Calculated properties

DFT (LDA) run on AlSb finished: Hill shear modulus = 30.53 GPa, modulus of elasticity (Hill average) = 77.54 GPa, elastic stiffness constant C11 = 84.22 GPa, elastic stiffness constant C12 = 42.08 GPa, elastic stiffness constant C44 = 39.15 GPa [expt.: shear modulus = 31.9 GPa, Young's modulus = 83 GPa (polycrystal, 298 K), C11 = 87.7 GPa, C12 = 44.2 GPa (single crystal, 298 K, adiabatic), C44 = 41.55 GPa (sphalerite, 300 K, ultrasonic wave propagation)]